Calculated properties

Formula  Symmetry  Case  Method  Remark  Highest-frequency Γ mode without LO–TO splitting [1/cm]  measured
VSSe  -  sheet  PET-OMat-S (machine-learned potential)  without LO-TO splitting  381  -
MoNTi  R3m, no. 160  -  PBE  without LO-TO splitting  571  -
ZrTiO4  I-4m2  +1% biaxial strain in the (001) plane  r2SCAN  without LO-TO splitting  641  unstrained ZrTiO4 (alloy, Pbcn): highest zone-centre phonon = 799 cm⁻¹ (Raman spectroscopy)
ferroelectric LiO<sub>3</sub>Ta  -  +2.4% (0001) biaxial strain  PBE  without LO-TO splitting  879  -
Al<sub>3</sub>AsP<sub>2</sub>  P3m1, no. 156  +2.25% (10-10) biaxial strain  GFN1-xTB (tight binding)  without LO-TO splitting  387  -
B<sub>4</sub>Ga<sub>3</sub>LaO<sub>12</sub>  R32, no. 155  -  SevenNet-l3i5 (machine-learned potential)  without LO-TO splitting  1286  -
O<sub>3</sub>W  Pm-3m, no. 221  -  PBEsol  without LO-TO splitting  584  -
Cs2GeBrI5  I4mm  on the lattice of Cs2SnBrI5  PET-OMAD-S (machine-learned potential)  without LO-TO splitting  182  -
Pb<sub>2</sub>S<sub>3</sub>Sn  Immm, no. 71  -  PBEsol  without LO-TO splitting  209  -
wurtzite InN  P63mc  +1.5% uniaxial strain along [1-100]  PBEsol  without LO-TO splitting  557  InN (F-43m): highest zone-centre phonon = 457 cm⁻¹ (film, Raman scattering)
AlCuO<sub>6</sub>Ti<sub>2</sub>  R3, no. 146  +2.4% (0001) biaxial strain  r2SCAN  without LO-TO splitting  694  -
Ga<sub>2</sub>N<sub>3</sub>Sc  P3m1, no. 156  fixed Ga<sub>2</sub>AlN<sub>3</sub> cell  PBEsol  without LO-TO splitting  785  -
LaO<sub>6</sub>RuSr<sub>2</sub>  R-3, no. 148  -  MACE-MPA-0 (machine-learned potential)  without LO-TO splitting  691  -
Bi<sub>2</sub>CrNiO<sub>6</sub>  P4mm, no. 99  -  SevenNet-0 (machine-learned potential)  without LO-TO splitting  705  -
BiSbTe<sub>3</sub>  R3m, no. 160  -2.25% (0001) biaxial strain  PBE+D3(BJ)  without LO-TO splitting  166  unstrained BiSbTe3 (alloy, R-3m): highest zone-centre phonon = 155.5 cm⁻¹ (Raman)
AlInN<sub>2</sub>  P3m1, no. 156  -1.5% uniaxial deformation along [0001]  PBEsol  without LO-TO splitting  719  -
AlTa  P-6m2, no. 187  -  optB86b-vdW  without LO-TO splitting  332  -
PtSiZn  F-43m, no. 216  -  SevenNet-l3i5 (machine-learned potential)  without LO-TO splitting  185  -
GeSiO4  P-421m  -  PBE  without LO-TO splitting  847  -
AlIn<sub>3</sub>O<sub>6</sub>  R3, no. 146  -3.6% (0001) biaxial strain  MACE-MPA-0 (machine-learned potential)  without LO-TO splitting  657  -
CdMgO<sub>3</sub>Zn  P3m1, no. 156  [0001] axis strained by +4.5%, remaining dimensions unchanged  PET-OMAD-S (machine-learned potential)  without LO-TO splitting  539  -
cubic SrTiO3  Pm-3m  -  revTPSS  without LO-TO splitting  558  highest zone-centre phonon = 546 cm⁻¹ (cubic perovskite, earlier experimental reports)
GeSe  -  sheet  PET-OMAD-S (machine-learned potential)  without LO-TO splitting  229  -
LuRbSe<sub>2</sub>  R-3m, no. 166  +4.5% [11-20]/[1-100] shear strain  SevenNet-0 (machine-learned potential)  without LO-TO splitting  159  -
anatase O<sub>2</sub>Ti  I4<sub>1</sub>/amd, no. 141  [110] axis strained by +2%, remaining dimensions unchanged  PBEsol  without LO-TO splitting  599  unstrained O2Ti (anatase, I41/amd): highest zone-centre phonon = 639 cm⁻¹ (powder, Raman)
LaLuO3  P3m1  +0.8% biaxial strain in the (0001) plane  MACE-MPA-0 (machine-learned potential)  without LO-TO splitting  503  -
rhombohedral GaLaO<sub>3</sub>  R-3c, no. 167  -  PBEsol  without LO-TO splitting  695  -
GeP<sub>4</sub>Si<sub>2</sub>Zn  I-4, no. 82  -  PET-OMat-S (machine-learned potential)  without LO-TO splitting  457  -
IrSi  Pm-3m  -  MACE-MPA-0 (machine-learned potential)  without LO-TO splitting  93  -
GaO<sub>3</sub>Y  R32, no. 155  -  PBEsol  without LO-TO splitting  630  -
InLi<sub>2</sub>Pd  F-43m, no. 216  -  PW91  without LO-TO splitting  379  -
N<sub>2</sub>NbZr  P4/mmm, no. 123  +3.6% biaxial strain in (001), no Poisson relaxation  PBE  without LO-TO splitting  470  -